Within GGA-PBE, L12 Pd3Au (remark: doubtful) is found to have a density of states within about 0.4 eV of the Fermi level of 1.187 states/eV per atom.
Within rVV10, a two-dimensional crystal of WTe2 (tungsten telluride) (R3m) (4-layer) (remark: doubtful) is found to have an ionization energy of 4.84 eV.
A two-dimensional crystal of GeBiSbTe4 (R3m) (2-layer) was studied in HSE, where its computed band gap equals 0.85 eV. Measurements on bulk GeBiSbTe4 (trigonal, R-3m) find a band gap of 0.2 eV.
A two-dimensional crystal of PtS2 (platinum(IV) sulfide) (P-3m1) (1 layer thick) was studied in GGA-PBE, where its computed band gap equals 1.84 eV. In the lab, PtS2 (1T layered, P-3m1) shows a band gap of 1.03 eV (few layers, film, 3.8 nm, 77 K, STS).
Within LDA, Mn2Au5 (C2/m) is found to have a net moment of 1.18 μB/atom.
Within GGA-PBEsol, P substituting for Te in PtSeTe (P3m1) (1 in 9) is found to have a lattice constant a of 3.886 Å, a lattice constant c of 4.949 Å, a mean distance from the doped site to its 3 nearest neighbours of 2.403 Å and a change in volume per atom of -1.458 %.
Within MACE-MPA-0 (machine-learned potential), a (0 0 1)-oriented surface of rock-salt cadmium(II) oxide (21.2-Å-thick slab) is found to have a surface energy of 0.51 J/m2. As measured, CdO (Fm-3m) has a mean surface energy of 0.5 J/m² (rough surface enthalpy from heat of dissolution of powder, heat of solution calorimetry).
A (1 1 1)-oriented surface of Cu3Au-type ZrIr3 (6.9-Å-thick slab) was studied in GGA-PBE, where its surface energy equals 2.40 J/m2.
A (1 1 0)-oriented surface of HfNbCN (P4/mmm) (11.2-Å-thick slab) was studied in GGA-PBE, where its density of states within about 0.2 eV of the Fermi level equals 0.418 states/eV per atom.
A (11-20)-oriented surface of Mg2Hg2S3Se (R3m) (10.5-Å-thick slab) was studied in PBE+D3(BJ) (remark: doubtful: it includes the strain energy of another functional's geometry), where its surface energy equals 0.54 J/m2.
A (1 1 0)-oriented surface of zinc-blende indium(III) antimonide (F-43m) (11.5-Å-thick slab) was studied in MS2, where its electron affinity equals 3.99 eV. Measurements on it find an electron affinity of 4.59 eV (single crystal, (110) face, photoelectric threshold minus gap).
A (0001)-oriented surface of LuAl3 (P6_3/mmc) (9.2-Å-thick slab) was studied in MACE-MPA-0 (machine-learned potential), where its surface energy equals 1.12 J/m2.
Within r²SCAN, V substituting for Pt in vacancy-ordered double perovskite Cs2PtBr6 (Fm-3m) (1 in 4) is found to have a net spin moment of the cell of 0.997 μB and a largest spin moment on one atom of 1.214 μB.
The neutral Ga vacancy (site 2 of 3) in ordered Ga1.5Al0.5O3 (R3) (periodic cell with 40 atoms) was studied in r²SCAN, where its net spin moment of the cell equals 3 μB and its largest spin moment on one atom equals 0.565 μB.
A (1 1 0)-oriented surface of Ba2InBi (Amm2) (3.6-Å-thick slab) was studied in GGA-PBE, where its mean distance to the nearest neighbour equals 3.293 Å, its distance between the film's outermost nuclei equals 2.244 Å and its shortest distance between two atoms equals 2.990 Å.
Within MACE-MPA-0+D3(BJ) (machine-learned potential), a two-dimensional crystal of Si3GeC2O4 (C2) (1 layer thick) is found to have a cleavage energy of 0.46 J/m2.
Within GGA-PBEsol, PtPdGeSi (P2_1/m) is found to have a lattice constant a of 5.623 Å, a lattice constant b of 3.591 Å, a lattice constant c of 6.089 Å, a density of 10.86 g/cm³, a mean distance to the nearest neighbour of 2.445 Å and a β of the conventional cell of 90.00 °.
A neutral N interstitial in AuAg3 (Cmmm) (32-atom cell, Au-rich) was studied in AM05 (remark: doubtful: it includes the strain energy of another functional's geometry), where its defect formation energy equals 3.75 eV.
CsZnBP2O8 (P-1) was studied in GLLB-SC, where its computed widest gap near the Fermi level equals 9.036 eV and its computed gap between filled and empty levels equals 9.036 eV.
Within WC, a (001) film of Ni2GeSi (about 12 Å thick (on the ordered crystal's own axes), with Sn for the outermost Ge) is found to have a density of states within about 0.2 eV of the Fermi level of 0.427 states/eV per atom.
Within GGA-PBE, Nb4CNS2 (P-3m1) is found to have an energy of formation of -0.89 eV/atom.
Within GGA-PBEsol, a (1 1 0)-oriented surface of ordered Sb2Se1.5Te1.5 (P-1) (10.5-Å-thick slab) (remark: doubtful: the cells may differ in a second way, such as a distortion that only some of them made, so their differences needn't come from the stated change) is found to have a surface energy of 0.40 J/m2.
A (0 1 0)-oriented surface of ordered Mg0.25Zn0.75O (Cm) (4.9-Å-thick slab) was studied in vdW-DF-cx, where its ionization energy equals 5.80 eV.
A (1 1 0)-oriented surface of beta-tin silicon (I4_1/amd) (10.2-Å-thick slab) was studied in LDA (remark: doubtful: the k-mesh, or the interpolation on it, may be too coarse), where its density of states within about 0.2 eV of the Fermi level equals 0.410 states/eV per atom.